First-principles data

Q: What does MACE-MPA-0 (machine-learned potential) give for ZrTa intermetallic (Cmmm) (remark: doubtful: it relaxed to a cell whose proportions differ from the given one's by over 8%)?
A: The shear modulus (Hill average) is 34.67 GPa, the Young's modulus (Hill average) is 95.54 GPa, the Poisson's ratio (Hill average) is 0.378, the longitudinal speed of sound in a polycrystal is 3.983 km/s, the transverse speed of sound in a polycrystal is 1.765 km/s and the elastic Debye temperature is 217.4 K.

Task: estimate the PBE result for ReMoTe4 (P-6m2).
Answer: density of states within about 0.2 eV of the Fermi level 0.512 states/eV per atom, spin polarisation near the Fermi level 29.67 % and largest spin moment on one atom 0.551 μB

Q: What does LDA give for chalcopyrite copper aluminum disulfide?
A: The calculated smallest direct gap is 1.464 eV.
In the lab, it shows a band gap of 3.49 eV (300 K, optical).

Task: estimate the GFN1-xTB (tight binding) result for 2H-germanium carbide.
Answer: volume 12.4 Å³/atom

Task: estimate the optB88-vdW result for ordered Sn<sub>0.25</sub>Ge<sub>0.75</sub>S (Pm).
Answer: calculated smallest direct gap 1.286 eV
In experiments on Sn0.25Ge0.75S (Pnma), the smallest direct gap is 1.43 eV (nanostructure, diffuse reflectance).

Q: What does PBE give for CSi<sub>3</sub> (R3)?
A: The density is 2.684 g/cm³, the mean distance to the nearest neighbour is 1.943 Å, the lattice constant a is 5.996 Å, the lattice constant c is 17.21 Å and the mean distance from the C site to its 4 nearest neighbours is 1.911 Å.

Task: estimate the PET-MAD-S 1.6 (machine-learned potential) result for ScTiH4 (R-3m) (remark: without LO-TO splitting).
Answer: highest zone-center phonon 1367 cm-1

Q: What does PBE give for GaAlN2 (P3m1)?
A: The volume is 11.2 Å³/atom.